## Ag [Fm-3m], at 1.5 GPa
PBE+D3(BJ) results
volume per atom: 16.6 A^3/atom
measured: Ag (Fm-3m) at ambient pressure: volume = 17.06 Å³/atom (diffraction)

## tetragonal BiFeO₃, under biaxial strain of +0.8% in the (001) plane
mBJ results
calculated bandgap energy: 2.38 eV